First-principles data

ε-Ti2N (P42/mnm), -1% biaxial strain in the (001) plane; GGA-PBE; volume: 12.2 Å³/atom; vs measured: unstrained Ti2N (P42/mnm): volume = 12.37 Å³/atom (diffraction)
rhombohedral TiS (R$\bar{3}$m); GGA-PBE; volume: 15.2 Å³/atom; vs measured: volume = 14.86 Å³/atom (diffraction)
Rb2Ca2AsSb (P4mm), +1% biaxial strain in the (001) plane; MACE-MPA-0 (machine-learned potential); volume: 37.8 Å³/atom
tetragonal SnSc$_{2}$Te$_{4}$ (I$\bar{4}$m2); GGA-PBEsol; volume: 30.0 Å³/atom
Ti2IrNiSi2 (P21/m); r²SCAN; volume: 13.7 Å³/atom
HfTi3Si3Ge (Pm); PET-OMAD-S (machine-learned potential); volume: 15.4 Å³/atom
orthorhombic Sr$_{2}$CuO$_{3}$ (Immm); GGA-PBEsol; volume: 14.2 Å³/atom; vs measured: volume = 14.54 Å³/atom (diffraction)
rhombohedral Ge$_{3}$SiO$_{8}$ (R$\bar{3}$), -3% biaxial strain in the (10-10) plane; DFT-LDA; volume: 7.9 Å³/atom
monoclinic Cu$_{2}$InAlO$_{4}$ (C2/m), +0.5% uniaxial strain along [100]; GGA-PBEsol; volume: 11.8 Å³/atom
trigonal Ta$_{3}$Nb$_{3}$V$_{2}$N$_{8}$ (P3m1), -3% uniaxial strain along [11-20]; GGA-PBEsol; volume: 10.0 Å³/atom
rutile SnO$_{2}$ (P4$_{2}$/mnm); LAK; volume: 12.2 Å³/atom; vs measured: volume = 11.92 Å³/atom (diffraction)
tetragonal RuIrO$_{4}$ (P$\bar{4}$2$_{1}$m), +1.5% biaxial strain in the (110) plane; r²SCAN; volume: 10.8 Å³/atom
cubic PtPd (Fd$\bar{3}$m); GGA-PBE; volume: 15.4 Å³/atom
orthorhombic Tb$_{11}$Cr$_{4}$In$_{9}$ (Cmmm); GGA-PBE; volume: 25.2 Å³/atom
2H-AlP, at 1 GPa; GGA-PBEsol; volume: 20.2 Å³/atom
Pb5S2Se2Te (I-4m2); GGA-PBEsol (remark: doubtful: the cell's symmetry or starting geometry may have kept it from a lower structure); volume: 38.6 Å³/atom